Computed values

| compound | space group | system | method | remark | result | measured |
|---|---|---|---|---|---|---|
| BrHOSr | P6<sub>3</sub>mc, No. 186 | - | SevenNet-l3i5 (machine-learned potential) | - | bulk modulus B 33 GPa | - |
| Mo<sub>2</sub>P<sub>4</sub>TaW | Amm2, No. 38 | - | PBEsol | - | electronic density of states near the Fermi level (within about 0.2 eV) 0.369 states/eV per atom; isotropic shear modulus μ (Hill approximation) 143.6 GPa; polycrystalline Young's modulus (Hill) 358.3 GPa; ν<sub>VRH</sub> 0.248; longitudinal wave speed c<sub>L</sub> in a polycrystal 6.625 km s⁻¹; v<sub>t</sub> (polycrystal) 3.837 km s⁻¹ | - |
| Al<sub>3</sub>GaO<sub>8</sub>Zn<sub>2</sub> | R-3m, No. 166 | - | LDA | doubtful | hole effective mass m<sub>h</sub>* harmonically averaged over directions 1.322 m_e | - |
| AgCuAl3 | I4mm | - | EAM (force field) | - | bulk modulus B 102 GPa | - |
| AgBa<sub>2</sub>Cu | R3m, No. 160 | - | PBEsol | - | elastic stiffness constant C<sub>13</sub> 8.79 GPa; elastic stiffness constant C<sub>33</sub> 21.81 GPa; elastic stiffness constant C<sub>44</sub> 5.07 GPa; ν<sub>VRH</sub> 0.303; longitudinal wave speed c<sub>L</sub> in a polycrystal 2.394 km s⁻¹; v<sub>t</sub> (polycrystal) 1.273 km s⁻¹ | - |
| SnPtS2TeSe | C2/m | -1.2% uniaxial strain along [010] | HSE06+D3(BJ) | - | computed energy band gap 1.09 eV | - |
| Mo<sub>2</sub>Se<sub>5</sub>Te<sub>3</sub>Ti<sub>2</sub> | P3m1, No. 156 | - | revTPSS | - | electronic density of states near the Fermi level (within about 0.4 eV) 0.391 states/eV per atom | - |
| AlCu<sub>3</sub>Ni<sub>2</sub>O<sub>6</sub> | C2/m, No. 12 | - | r2SCAN | - | net magnetic moment μ 0.17 μ_B/atom | - |
| PdSi<sub>2</sub>Ta<sub>2</sub> | Immm, No. 71 | in the unit cell of Zr<sub>2</sub>PdSi<sub>2</sub> | r2SCAN | - | lowest zone-centre optic mode frequency (negative when imaginary) 31.16 1/cm | - |
| CsSe<sub>3</sub>YZn | Cmcm, No. 63 | - | HSE06 | - | volume per atom 30.9 Å^3/atom | volume 29.82 Å³/atom (153 K, diffraction) |
| CaIn2S4 | Cccm | - | HSE06 | - | computed energy band gap 3.15 eV | CaIn2S4 (Fd-3m): optical gap 2.03 eV (powder, direct, hydrothermal microspheres, UV-Vis DRS Tauc plot) |
| AsIn<sub>3</sub>P<sub>2</sub> | C2/m, No. 12 | - | r2SCAN-L | - | computed direct gap E<sub>g</sub>,dir 0.672 eV | - |
| Mg3Pd3Zn2 | Immm | - | r2SCAN+rVV10 | - | enthalpy of formation -0.56 eV atom⁻¹ | - |
| SbNSe | P21/c | - | r2SCAN+D3(BJ) | doubtful: it relaxed to a cell whose proportions differ from the given one's by over 8% | average electron effective mass 0.84 m_e | - |
| BaLaCu2Sn2 | P-3m1 | - | MACE-MPA-0 (machine-learned potential) | - | volume per atom 27.5 Å^3/atom | - |
| BeSeTeZn | R3m, No. 160 | +4.5% axial strain along [1-100] at fixed cross-section | LDA | - | computed direct gap E<sub>g</sub>,dir 0.974 eV | - |